First-principles data

Within DFT (LDA), YScO3 (Imma, #74) (at p = 5 GPa) is found to have an average volume per atom of 11.6 Å3/atom.
Within sX-LDA, NiRhF6 (R-3, #148) (-2.4% isotropic strain within the (0001) plane) is found to have a maximum spin magnetic moment on a single atom of 1.845 Bohr magnetons.
EuC2 (I4/mmm, #139) (+3% biaxial strain parallel to (001), zero out-of-plane strain) was studied in PET-OMat-S (machine-learned potential) (remark: without LO-TO splitting), where its highest-frequency Γ mode without LO–TO splitting equals 1762 cm⁻¹. As measured, unstrained EuC2 (C2/c) has a highest zone-centre phonon of 1837 cm⁻¹ (powder, Raman).
V2S5 (P21/m, #11) was studied in HSE06+D3(BJ), where its ΔEf equals -0.65 eV per atom.
In6PAs4Sb (P3m1, #156) was studied in PET-OMAD-S (machine-learned potential) (remark: without LO-TO splitting), where its highest-frequency Γ mode without LO–TO splitting equals 299 cm⁻¹.
Within DFT (PBEsol), YNbO4 (I41/amd, #141) is found to have a directional harmonic mean hole mass ⟨1/mh*⟩⁻¹ of 1.493 mₑ, a Voigt–Reuss–Hill shear modulus of 42.60 GPa, an E_VRH of 115.7 GPa, an E − E(I41/a) of 114.5 meV/atom and a ν_VRH of 0.358.
Within DFT (PBEsol), Sr2Cr3As2O2 (I-4m2, #119) (-1% isotropic strain within the (001) plane) (remark: without LO-TO splitting) is found to have a highest-frequency Γ mode without LO–TO splitting of 537 cm⁻¹.
Mg5SSe4 (R3m, #160) was studied in TASK, where its electron band mass equals 0.27 mₑ.
Within PET-MAD-S 1.6+D3(BJ) (machine-learned potential), FrLuTe2 (P63/mmc, #194) (remark: without LO-TO splitting) is found to have a highest-frequency Γ mode without LO–TO splitting of 142 cm⁻¹.
Within WC, Sr2MgH6 (P-3m1, #164) is found to have a calculated direct band gap of 2.991 eV.
KTlI2 (R3m) (on the lattice of RbTlI2) was studied in DFT (r2SCAN), where its calculated Eg equals 3.31 eV.
MgHfPd2 (Fm-3m) was studied in DFT (r2SCAN), where its electronic DOS in a window of about ±0.2 eV centered on the Fermi energy equals 0.540 states/eV per atom and its mean Fermi speed equals 6.514 10⁵ m/s.
Within SCAN, Sn2Si3Ge3 (Cm, #8) is found to have a directional harmonic mean hole mass ⟨1/mh*⟩⁻¹ of 0.089 mₑ.
Within AM05, HgZnSSe (P3m1) (+3% biaxial strain in the (0001) plane, other dimensions held) is found to have a strain energy Es of 14.72 meV/atom and an average of the two in-plane principal stresses (tension taken as positive) of 3.135 GPa.
Ga2AlB2P5 (Cm, #8) (lattice parameters set to Ga2AlB2As5 values) was studied in B3LYP, where its calculated Eg equals 2.27 eV.
Cd3S2Se (Cmc21, #36) was studied in hybrid DFT (HSE06), where its ΔEf equals -0.78 eV per atom.
LaNi2PC (Cmcm, #63) was studied in hybrid DFT (HSE06) (remark: without LO-TO splitting), where its highest-frequency Γ mode without LO–TO splitting equals 667 cm⁻¹.
Within PBEsol+DMFT, Hf2TiSb (P4/mmm, #123) is found to have a largest persistent d-electron local moment in the paramagnet of 0.641 Bohr magnetons, a largest instantaneous d-shell magnetic moment of 1.731 Bohr magnetons and a m*/m_band of 1.396.
Na2MoBr6 (R-3, #148) was studied in DFT (r2SCAN), where its net magnetization equals 0.22 Bohr magnetons per atom.
NaLaTi2O6 (C2/m) was studied in SevenNet-0 (machine-learned potential), where its Voigt–Reuss–Hill shear modulus equals 31.20 GPa, its E_VRH equals 80.63 GPa, its ν_VRH equals 0.292, its longitudinal wave velocity of the polycrystalline aggregate equals 5.427 km/s, its S-wave velocity of the polycrystalline material equals 2.942 km/s and its Debye temperature from elastic constants equals 385.6 K.
Within hybrid DFT (HSE06), BaPdH6 (R-3m, #166) (remark: without LO-TO splitting) is found to have a highest-frequency Γ mode without LO–TO splitting of 2040 cm⁻¹.
KSnH (Ama2, #40) was studied in hybrid DFT (HSE06), where its calculated Eg equals 0.95 eV.
BaSrZn2Sn2 (P-3m1, #164) was studied in r2SCAN+SOC, where its electronic DOS in a window of about ±0.2 eV centered on the Fermi energy equals 0.198 states/eV per atom.
Within r2SCAN+SOC, Ba3NAs (P63/mmc, #194) is found to have a ΔEf of -1.02 eV per atom.